Ca2Pd3Sb2 (100) in C2/m, no. 12, 9.9 Å film by PET-MAD-S 1.6 (machine-learned potential) → γ_surf 0.78 J/m²
Ta2VO6 (010) in C2/m, no. 12, 7.4 Å film by r2SCAN+rVV10 → CBM depth below vacuum 2.48 eV
LiCu3AgZn4 in Imm2, no. 44 by r²SCAN → cell volume per atom 13.2 Å3/atom
ordered In0.25Al0.75P0.5As0.5 in Amm2, no. 38, neutral missing aluminum atom (v_Al) (site 1 of 2), 32-atom cell by GGA-PBEsol (remark: doubtful) → total spin moment per cell 0.173 μB, largest local magnetic moment (spin contribution) 0.013 μB
BaTiPt in P4/nmm, no. 129 by r²SCAN → cell volume per atom 26.6 Å3/atom
M-YTaO4 in C2/c by MACE-MPA-0+D3(BJ) (machine-learned potential) → cell volume per atom 12.4 Å3/atom [experiment: YTaO4 (P2/c): volume 12.21 Å³/atom (diffraction)]
Cr3Fe2Ir4 in Immm, no. 71 by MACE-MPA-0 (machine-learned potential) (remark: not the ground state) → bulk modulus K 214 GPa
LaAgZn2 (001) in Pnma, no. 62, 15.3 Å film by HSE (remark: doubtful: it includes the strain energy of another functional's geometry) → γ_surf 0.88 J/m²
YNiIn (10-10) in P-62m, no. 189, 19.1 Å film by GGA-PBEsol → γ_surf 1.56 J/m²
Ba2MgB2S6 (100) in C2/m, no. 12, 5.0 Å film by GGA-PBEsol → valence band maximum below the vacuum level 4.24 eV
ZrSn3S5Se3 in P3m1, no. 156, neutral missing sulfur atom (v_S) (site 1 of 5), 36-atom cell, from the pure elements by rVV10 → E_f 1.21 eV
ordered Ta0.5Nb0.5Ge2 in C2/m, no. 12 by TM → density of states N(E) averaged over approximately EF ± 0.2 eV 0.287 states/eV per atom